C40 TaSi2 (space group P6222) by PET-OMAD-S (machine-learned potential) -> energy of formation -0.58 eV/atom; vs measured: formation enthalpy = -28 kcal/mol (298 K)
Cs2Pd2PtSe4 (space group Fmmm) by PBEsol -> highest zone-centre vibration of the computed cell 250.8 cm⁻¹, energy of mixing from Cs2Pd3Se4 and Cs2Pt3Se4 in the Fmmm structure -2.716 meV/atom
TiPBr (space group P3m1) by PET-OMat-S+D3(BJ) (machine-learned potential) (remark: without LO-TO splitting) -> top optical phonon 378 cm-1
rock-salt PbTe (space group Fm-3m), Sb substituting for Pb, 1 in 16 by PBEsol (remark: doubtful) -> substitution energy 0.96 eV
Zn2MgCdO4 (space group Pm) by PBEsol -> mean distance from Zn to its 4 nearest neighbours 1.988 Å, mean distance from Mg to its 4 nearest neighbours 1.989 Å
alpha-germanium monosulfide, 2D sheet, 2L by HSE06@PBE -> electron affinity 3.21 eV; vs measured: GeS (Pnma): electron affinity = 4.11 eV (photoemission ionisation energy minus band gap)
ZnMg3S4 (space group R-3m), (11-20)-oriented surface, 9.1 Å thick by PBEsol -> ionization energy 5.10 eV
In2AlP2As (space group Cm) by PBE -> density 4.311 g/cm³, mean distance to the nearest neighbour 2.488 Å, lattice constant a 21.57 Å, lattice constant b 4.144 Å, lattice constant c 7.194 Å, β of the conventional cell 109.5 °